Compound	Space group	System	Functional	Remark	Result	measured
AgRh6Cr	P4/mmm, tetragonal	-	DFT (r2SCAN)	-	net magnetic moment μ 0.1 μB per atom	-
Mn2CoNi3	Cmmm	-	SevenNet-l3i5 (machine-learned potential)	-	average volume per atom 11 Å³ per atom	-
Mg2NiGaO6	R3	+1% biaxial strain in the (0001) plane	DFT-PBEsol	-	average volume per atom 10 Å³ per atom	-
NiCoIrV	Pmmm, orthorhombic	-	DFT (r2SCAN)	doubtful	net magnetic moment μ 0.2 μB per atom	-
AlCuTi4	P4/mmm, tetragonal	-	DFT (LDA)	-	theoretical Eg 0.0 eV	-
Al3AgNiPtZr3	P-6, hexagonal	-	DFT-PBEsol	-	mean density of states in a window of roughly ±0.2 eV centred on EF 0.600 states/eV per atom; polycrystalline shear modulus in the Voigt-Reuss-Hill approximation 53.20 GPa; Hill-averaged Young's modulus 142.2 GPa; elastic constant C11 209.6 GPa; elastic constant C12 90.59 GPa; elastic constant C13 133.4 GPa	-
Co3GeSi	Cmcm, orthorhombic	-2.4% biaxial strain in the (001) plane, other dimensions held	WC	-	mean density of states in a window of roughly ±0.2 eV centred on EF 0.597 states/eV per atom; spin polarization near the Fermi level -9.56 %; highest spin moment of any atom 0.507 μB	-
LuVNO	P4/mmm	-	PET-OMat-S (machine-learned potential)	-	average volume per atom 12 Å³ per atom	-
Au3Co3Fe	Cm, monoclinic	-1.5% uniaxial strain along [100]	hybrid DFT (HSE06)	-	net magnetic moment μ 1.3 μB per atom	-
C2H4N4	P21/c, monoclinic	at 1.5 GPa	rVV10	-	average volume per atom 10 Å³ per atom	C2H4N4 (P21/c) at ambient pressure: volume 8.62 Å³/atom (14 K, diffraction)
HfTiIr2Co2Ga2	P-4m2	-	PET-OMat-S (machine-learned potential)	-	elastic constant C44 95.68 GPa; Poisson's ratio from the Hill-averaged bulk and shear moduli 0.372; vL (polycrystal) 4.571 km s⁻¹; speed of sound (shear waves, polycrystal) 2.064 km s⁻¹; ΘD (elastic) 284.9 K	-
Bi2HgO4	C2/m, monoclinic	-	DFT-PBEsol	-	average volume per atom 19 Å³ per atom	-
LuPd3B	Pm-3m	-	PBEsol+DMFT	-	largest local d moment surviving at long times in the paramagnet 0.019 μB; largest instantaneous d-electron local moment 0.790 μB; ratio of the quasiparticle effective mass to the band mass 1.018	-
lithium niobite (LiNbO2)	-	-3.6% uniaxial strain along [11-20], other dimensions held	DFT (r2SCAN)	-	theoretical minimum direct energy gap 1.694 eV	-
VTi2S2Se4	P3m1	-	HSE06+D3(BJ)	-	net magnetic moment μ 0.1 μB per atom	-
SnSi5N8	Pm	+4.5% shear strain between [010] and [001]	DFT-PBEsol	-	average electron effective mass 0.51 m₀	-